Calculated properties

Formula; Symmetry; Case; Functional; Remark; Result; experiment
ordered Cd0.75Zn0.25Se; P-43m; -; HSE06@PBE; -; calculated VBM–CBM gap 1.56 eV; -
InBP2; P-4m2; -; PET-OMat-S (machine-learned potential); -; "c44 68.63 GPa; Poisson's ratio (Hill) 0.282; empirically estimated Vickers hardness 7.124 GPa; longitudinal wave velocity of the polycrystalline aggregate 5.999 km s⁻¹; transverse acoustic velocity vT in polycrystalline form 3.306 km s⁻¹; Debye characteristic temperature from elastic data 418.3 K"; -
CuAlTi2O6; R3; -1.5% biaxial strain in the (0001) plane; r2SCAN; doubtful; total (electronic + ionic) dielectric constant 24.7; -
ordered Cd0.5Zn0.5S; R3m; -; PBEsol+U; -; calculated VBM–CBM gap 1.15 eV; -
MnNiSeTe; P3m1; -; PBE; -; mean atomic volume 18.8 Å³ per atom; -
ordered Ge0.25Si0.75O2; Fmm2; -; PBEsol; -; mean atomic volume 18.5 Å³ per atom; -
tin rhenium sulfide SnReS4; -; 2D slab; LDA (VWN); -; calculated VBM–CBM gap 0.00 eV; -
intermetallic Fe4Co3Ni; I4/mmm; +2.4% equibiaxial strain in (100), other strain components zero; rVV10; -; magnetic moment per atom 2.12 μB/atom; -
GeSi13; R3; -; GFN1-xTB (tight binding); -; calculated VBM–CBM gap 0.53 eV; -
Si4C3Ge; Amm2; ε_[010] = +1.6%, uniaxial; r2SCAN; -; mean atomic volume 12.7 Å³ per atom; -
Ti2InN MAX phase; -; uniaxially strained by +3% along [0001], zero transverse strain; r2SCAN; -; "density of states N(E) averaged over approximately EF ± 0.2 eV 0.508 states/eV per atom; elastic strain energy 9.716 meV per atom; axial stress under uniaxial loading (tensile positive) 7.181 GPa"; -
ordered PbZr0.5Ti0.5O3; I4mm; (100) in-plane biaxial strain of -2%; PBEsol; -; "cell parameter along the c axis 8.132 Å; mass per unit volume 8.295 g/cc; avg. NN distance rNN 2.053 Å; shortest Ti–X distance (X in the first shell) 1.838 Å; distance from Ti to its farthest first-shell neighbor 2.097 Å; lattice strain perpendicular to the (100) planes 1.535 %"; -
wurtzite LiF; P63mc; -2% biaxial strain in the (0001) plane; PBEsol; -; total (electronic + ionic) dielectric constant 4.2; unstrained LiF (Fm-3m): static permittivity = 9.27 (298 K, static field)
intermetallic MnZn3; Pm-3m; -; PBEsol; not the ground state; "mass per unit volume 7.995 g/cc; avg. NN distance rNN 2.642 Å; a-axis length 3.736 Å; Mn-site bond length averaged over the 12 nearest neighbours 2.642 Å"; a = 3.86 Å (diffraction)
strontium ruthenium hafnium oxide Sr2RuHfO6; P4/mmm; at a pressure of 8 GPa; MACE-MPA-0 (machine-learned potential); -; mean atomic volume 12.9 Å³ per atom; -
ordered Mg0.5Cd0.5Se0.5Te0.5; Pmm2; -; PBEsol; -; mean atomic volume 30.3 Å³ per atom; -
Ni2AuIn3; Cccm; at 2.5 GPa; PBE; -; density of states N(E) averaged over approximately EF ± 0.4 eV 0.470 states/eV per atom; -
ordered WSe1.5Te0.5; -; 2D slab, ε_biax = +3.2% in plane; MACE-MPA-0 (machine-learned potential); -; "elastic strain energy 28.85 meV per atom; mean normal membrane stress (tension positive) 4.127 N/m"; -
Pb3C2Ge; I-4m2; -; PET-OMAD-S (machine-learned potential); -; mean atomic volume 22.3 Å³ per atom; -
intermetallic Sm2YCdZn4; R-3m; ε_[0001] = -2%, uniaxial; PET-OMat-S (machine-learned potential); -; "elastic strain energy 2.407 meV per atom; axial stress under uniaxial loading (tensile positive) -1.772 GPa"; -
WC-type TaAs; -; (0001) in-plane biaxial strain of +1.5%; optB88-vdW; -; mean atomic volume 18.1 Å³ per atom; -
ordered Sc0.75Al0.25N; Pmmm; -; HSE06; doubtful: it includes the strain energy of another functional's geometry; energy relative to the I4/mmm ordering -16.60 meV per atom; -
zinc-blende ZnS; F-43m; (001) in-plane biaxial strain of +1%; PBEsol; -; total (electronic + ionic) dielectric constant 9.1; unstrained ZnS (sphalerite, F-43m): static permittivity = 8.3 (mineral)
gallium germanide GaGe; P6_3mc; -; PBEsol; -; mean atomic volume 22.2 Å³ per atom; -
calcium tin zirconium oxide Ca2SnZrO6; Fm-3m; -; rSCAN; -; calculated VBM–CBM gap 4.56 eV; -
ordered In0.5Ga0.5Se; -; 2D slab, ε_biax = +0.75% in plane; r2SCAN; -; "avg. NN distance rNN 2.570 Å; out-of-plane distance between the outermost atoms 5.043 Å; shortest Ga–X distance (X in the first shell) 2.518 Å; distance from Ga to its farthest first-shell neighbor 2.622 Å"; -
vanadium tin selenide VSnSe4; P2/m; uniaxially strained by -4.5% along [010], zero transverse strain; rVV10; -; magnetic moment per atom 0.00 μB/atom; -
lanthanum manganese aluminum selenide La2MnAlSe6; P4/mmm; -; PBE; doubtful: it includes the strain energy of another functional's geometry; enthalpy of formation -1.05 eV/atom; -
tantalum titanium carbide TaTiC; P3m1; -; PET-OMat-S (machine-learned potential); -; mean atomic volume 13.5 Å³ per atom; -
Al7P3As4; C2; (001) in-plane biaxial strain of +1%; PBE; -; mean atomic volume 22.6 Å³ per atom; -
LaAuAl3; I4mm; at 6 GPa; BLYP; -; mean atomic volume 20.8 Å³ per atom; -
AlBNSb; P3m1; -; rev-vdW-DF2; -; "mass per unit volume 4.508 g/cc; avg. NN distance rNN 2.190 Å; a-axis length 2.776 Å; cell parameter along the c axis 9.578 Å; Sb-site bond length averaged over the 9 nearest neighbours 2.894 Å"; -